Simulation summary

## Cs3SO4F [P-43m], Cl substituting for F, 1 in 4
mBEEF results
remark: doubtful: it includes the strain energy of another functional's geometry
substitution energy: 1.98 eV

## NiLa2Sb [Pnma], (010) facet, 4.5 Å slab
r2SCAN results
calculated band gap: 0.00 eV

## ZnCuBa2O4 [P4/mmm], copper-site antimony, 1 out of 4
PBEsol results
substitution energy: 0.61 eV

## Al2LaC2 [P-3m1], (10-11) facet, 5.5 Å slab
vdW-DF3-opt1 results
work function: 2.54 eV

## face-centered cubic Au, (0001) facet, 9.8 Å slab
LDA results
calculated band gap: 0.00 eV
measured: bulk Au (Fm-3m): band gap 0 eV (a metal, no gap)

## Heusler GaCo2Fe, cobalt-site silicon, 1 out of 16
r2SCAN results
lattice constant a: 5.694 Å
mean distance from the doped site to its 8 nearest neighbours: 2.518 Å
change in volume per atom: 1.212 %

## CoRu3 [P63/mmc]
MS0 results
calculated band gap: 0.00 eV

## stibnite Sb2S3
rev-vdW-DF2 results
calculated band gap: 1.20 eV
measured: band gap 1.7 eV (orthorhombic, 300 K)

## RuVTa6 [I4/mmm], vanadium-site tungsten, 1 out of 4
r2SCAN results
density of states within about 0.4 eV of the Fermi level: 0.871 states/eV per atom

## ScHfNi, (001) film, about 8 Å thick (on the ordered crystal's own axes), with Si for the outermost Sc
HSE06 results
remark: doubtful: the average over energy may be far from the value at the Fermi level itself, and can even change the other way
density of states within about 0.2 eV of the Fermi level: 0.575 states/eV per atom

## TiWO4 [P21212], (100) facet, 4.6 Å slab
r2SCAN results
mean distance to the nearest neighbour: 1.837 Å
distance between the film's outermost nuclei: 4.609 Å
shortest distance between two atoms: 1.791 Å

## BaTeS3 [Pnma], (001) facet, 5.5 Å slab
HISS results
ionization energy: 5.60 eV

## OsRb2F2Br4 [C2/m], fluorine-site sulfur, 1 out of 8
HSE06 results
lattice constant a: 12.10 Å
lattice constant b: 7.674 Å
lattice constant c: 7.550 Å
mean distance from the doped site to its nearest neighbour: 2.088 Å
change in volume per atom: 0.471 %

## L10 CuAu [P4/mmm]
OFR2 results
density of states within about 0.4 eV of the Fermi level: 0.296 states/eV per atom

## Rh6ZrSc [P4/mmm], neutral vacant scandium site, 32-atom supercell, referenced to the pure elements
N12 results
remark: doubtful: it includes the strain energy of another functional's geometry
formation energy: 4.89 eV

## Ni5Pt6Mo [Immm], (001) facet, 5.7 Å slab
r2SCAN results
density of states within about 0.2 eV of the Fermi level: 0.853 states/eV per atom
spin polarisation near the Fermi level: -53.37 %
largest spin moment on one atom: 0.917 μB

## Zn2Pd6B [Fm-3m]
PBEsol results
remark: without LO-TO splitting
highest zone-center phonon: 615 cm⁻¹

## MgCuZn2Se4 [I-42m], (100) surface, 14.0 Å film
SOGGA results
density of states within about 0.2 eV of the Fermi level: 0.396 states/eV per atom

## CuSrAs [P63/mmc], (11-20) facet, 4.2 Å slab
LDA results
ionization energy: 3.76 eV

## AlV2ScO6 [R3]
PBEsol results
density of states within about 0.4 eV of the Fermi level: 0.463 states/eV per atom
spin polarisation near the Fermi level: 98.55 %
largest spin moment on one atom: 1.597 μB

## full-Heusler AlMn2Ti, (110) facet, 4.2 Å slab
LDA results
remark: doubtful
magnetic moment: 1.07 μB per atom

## ZnSb2 [P21/c], (001) facet, 12.9 Å slab
HSE06 results
calculated smallest direct gap: 1.144 eV

## LiMgPdSn-type SnCoFeTi, (110) facet, 4.2 Å slab
SOGGA results
remark: doubtful
work function: 4.27 eV

## TaNbMoCr [F-43m]
PBEsol results
density of states within about 0.4 eV of the Fermi level: 0.894 states/eV per atom